We ran rVV10 on Li2BiNbO6 [P4/m] and found that its density of states within about 0.2 eV of the Fermi energy is 0.021 states/eV per atom.
We ran revPBE+SOC on ZrTiPb2 [Pmma] (+3% uniaxial strain along [100], other dimensions held) and found that its density of states within about 0.2 eV of the Fermi energy is 0.547 states/eV per atom.
When the Au-In compound Au3In4 [I4/mmm, No. 139] is calculated with GGA-PBE, the density of states within about 0.2 eV of the Fermi energy is 0.292 states/eV per atom.
When the Mn-Fe-Ni compound MnFeNi6 [P4/mmm, No. 123] (biaxially strained by +0.5% in the (100) plane) is calculated with LDA, the density of states within about 0.2 eV of the Fermi energy is 0.714 states/eV per atom, the spin polarization around the Fermi energy is -39.63 % and the highest spin magnetic moment among all atomic sites is 3.434 Bohr magnetons.
When Au [Fm-3m, No. 225] is calculated with RPBE, the density of states within about 0.2 eV of the Fermi energy is 0.290 states/eV per atom, the average Fermi velocity is 13.59 10⁵ m/s, the VRH shear modulus G is 19.99 GPa, the Young's modulus (Voigt–Reuss–Hill average) is 56.79 GPa, the second-order elastic constant C11 is 131.8 GPa and the second-order elastic constant C12 is 112.9 GPa. In experiments on Au (Fm-3m), the shear modulus is 28.2 GPa (polycrystal), the Young's modulus is 80 GPa (fcc, 298 K), the C11 is 192.3 GPa (fcc, 300 K) and the C12 is 157 GPa (fcc).
We ran GGA-PBE on RuIrSi4 [R-3m] and found that its density of states within about 0.2 eV of the Fermi energy is 0.402 states/eV per atom.
We ran PBE+D2 on the titanium sulfide TiS2 [P-3m1, No. 164] and found that its density of states within about 0.2 eV of the Fermi energy is 0.138 states/eV per atom.
When B2 ScRu [Pm-3m] (at 12 GPa) is calculated with GGA-PBEsol, the density of states within about 0.2 eV of the Fermi energy is 0.801 states/eV per atom, the average Fermi velocity is 5.753 10⁵ m/s and the melting point is 2471 K. In experiments on ScRu (B2, Pm-3m) at ambient pressure, the melting point is 2473 K.
We ran GGA-PBE on SrMnSi2 [I4/mmm] (at 8 GPa) (remark: doubtful) and found that its density of states within about 0.2 eV of the Fermi energy is 0.718 states/eV per atom.
When the Co-Ni compound CoNi [R-3m, No. 166] is calculated with rVV10, the density of states within about 0.2 eV of the Fermi energy is 1.170 states/eV per atom, the average Fermi velocity is 3.241 10⁵ m/s, the spin polarization around the Fermi energy is -72.90 % and the highest spin magnetic moment among all atomic sites is 1.683 Bohr magnetons. In experiments on CoNi (alloy, Fm-3m), the ordered moment is 1.8 μB (for Co, neutron diffuse scattering).
When the hafnium molybdenum nitride HfMoN2 [P4/mmm, No. 123] is calculated with r²SCAN, the density of states within about 0.2 eV of the Fermi energy is 0.584 states/eV per atom and the average Fermi velocity is 5.054 10⁵ m/s.
When the Nb-W-Mo compound NbW2Mo [P2/m, No. 10] ((001) biaxial strain, ε∥ = +2%, ε⊥ = 0) is calculated with r²SCAN, the density of states within about 0.2 eV of the Fermi energy is 0.392 states/eV per atom, the average Fermi velocity is 7.554 10⁵ m/s, the energy relative to the unstrained structure is 22.90 meV/atom and the average in-plane normal stress (+ tensile, − compressive) is 11.10 GPa.